DFT results

| compound | space group | system | method | remark | result | observed |
|---|---|---|---|---|---|---|
| TiNbPd8 | P4/m | at 4 GPa | HISS | - | calculated VBM–CBM gap 0.00 eV | - |
| dimorphite (As4S3) | Pnma | at 2 GPa | r2SCAN+D3(BJ) | - | atomic volume 23.4 Å3/atom | As4S3 (Pnma) at ambient pressure: volume 26.28 Å³/atom (diffraction) |
| Ni$_3$Sn | I4/mmm | - | OFR2 | - | enthalpy of formation -0.15 eV atom⁻¹ | Ni3Sn (MgCd3 type, P63/mmc): formation enthalpy -24.6 kcal/mol (298 K) |
| BaFe$_2$P$_4$O$_{14}$ | C2/c | - | PBEsol+SOC | not the ground state | maximum site-projected spin moment 4.086 μB; max. abs. orbital moment on a single atom 0.018 μB | - |
| Mo$_2$PtS$_6$ | P$\bar{3}$m1 | in the Zr$_2$PtS$_6$ lattice | r2SCAN+rVV10 | - | mean nearest-neighbor separation 2.468 angstrom; average Mo-site bond length (6 nearest neighbors) 2.496 angstrom | - |
| ZnAl$_4$As$_4$Se | R3m | - | hybrid DFT (HSE06) | - | calculated smallest valence-to-conduction band gap at the same k-point 2.460 eV; G$_{Hill}$ 41.03 GPa; Hill-averaged Young's modulus 103.5 GPa; c$_{11}$ 135.2 GPa; c$_{12}$ 45.21 GPa; c$_{13}$ 36.96 GPa | - |
| Mn2SiGe | P21 | +1.6% biaxial strain in the (001) plane, other dimensions held | DFT (r2SCAN) | - | net magnetization 1.11 μ_B/atom | unstrained MnSi0.5Ge0.5 (alloy, B20 cubic chiral, P213): saturation moment per atom 0.5 μB (high-field magnetization) |
| CaCd$_2$SSe$_2$ | Imm2 | - | DFT (r2SCAN) | - | electron effective mass 0.19 m₀ | - |
| Cu$_2$CdSnTe$_4$ | Aem2 | - | hybrid DFT (HSE06) | - | electronic DOS in a window of about ±0.4 eV centered on the Fermi energy 0.122 states/eV per atom | - |
| TiNbAlC | P$\bar{3}$m1 | P$\bar{3}$m1 atomic arrangement with 17% mixed pairs | DFT (r2SCAN) | - | mass density 5.260 g/cm^3; mean nearest-neighbor separation 2.323 angstrom; unit cell dimension a 3.072 angstrom; c 27.78 angstrom | - |
| Pr$_2$CuN$_3$ | Immm | - | DFT (r2SCAN) | - | atomic volume 13.8 Å3/atom | - |
| Y$_4$Hf$_3$Ti$_3$O$_{18}$ | Cm | - | DFT-PBEsol | doubtful | electron effective mass 1.24 m₀ | - |
| LiZrRhGe | F$\bar{4}$3m | - | vdW-DF-C09 | - | bulk modulus 145 GPa | - |
| CdGaPSe | R3m | - | DFT-PBEsol | without LO-TO splitting | highest-frequency Γ mode without LO–TO splitting 323 cm⁻¹ | - |
| ScTiP$_2$ | P4/mmm | - | hybrid DFT (HSE06) | - | electronic DOS in a window of about ±0.2 eV centered on the Fermi energy 0.327 states/eV per atom; average Fermi velocity 7.144 10⁵ m/s | - |
| LaZr2Sn | Cmcm | - | DFT (r2SCAN) | - | enthalpy of formation -0.52 eV atom⁻¹ | - |